DFT (r2SCAN) gives the lead zirconium titanium oxide Pb2ZrTiO6 (P4mm, #99) (-1.2% biaxial strain parallel to (001)) a lattice constant a of 3.966 Å, a lattice constant c of 8.690 Å, a density of 7.891 g/cm³, a mean distance to the nearest neighbour of 2.060 Å, a shortest distance from O to its first shell of neighbours of 1.767 Å and a longest distance from O to its first shell of neighbours of 2.324 Å. DFT (PBEsol) predicts that VMnFe4 intermetallic (P63mc, #186) (with the lattice vectors of TaMnFe4) (remark: doubtful) has a net moment of 1.28 μB per atom. PET-OMat-S (machine-learned potential) predicts that HfSiC2 (P3m1, #156) (remark: without LO-TO splitting) has a top optical phonon of 809 cm⁻¹. MACE-MPA-0+D3(BJ) (machine-learned potential) predicts that HfTiS4 (I41/amd) has an energy of formation of -1.22 eV per atom. DFT (r2SCAN) gives NaS (Pm-3m) an energy of formation of -0.61 eV per atom. Experiment gives Na2S2 (P-62m) a formation enthalpy of -94.9 kcal/mol, or -1.03 eV/atom (298 K). rSCAN gives the titanium oxide TiO2 (P3221, #154) a theoretical smallest direct gap of 3.985 eV. Experiment gives TiO2 (anatase, I41/amd) a smallest direct gap of 3.5 eV. DFT (PBEsol) gives Pb5Sn5S6Te4 (Cm, #8) (-2.4% biaxial strain parallel to (100)) a volume of 26.9 Å³ per atom. SevenNet-l3i5 (machine-learned potential) predicts that NbO2 (Pa-3) (on the lattice of RuO2) has an elastic constant C11 of 412.6 GPa, an elastic constant C12 of 405.0 GPa and an elastic constant C44 of -2.18 GPa. DFT (PBEsol) gives PtPdGeSi (Pmc21, #26) a density of states within about 0.2 eV of the Fermi level of 0.262 states/eV per atom. DFT (PBE) gives Sc3Ga2AlN6 (P3m1) (+1.5% biaxial strain in the (0001) plane) (remark: doubtful) a hole mass (harmonic mean over directions) of 3.024 m_e. DFT (PBEsol) predicts that CoNi intermetallic (P2/m, #10) has a density of states within about 0.2 eV of the Fermi level of 1.133 states/eV per atom, a spin polarisation near the Fermi level of -72.65 % and a largest spin moment on one atom of 1.642 μB. When CoNi (alloy, Fm-3m) is measured, the ordered moment is 1.8 μB (for Co, neutron diffuse scattering). PET-OMat-S (machine-learned potential) gives PtVCSn (P3m1, #156) (at p = 12 GPa) a volume of 15.6 Å³ per atom.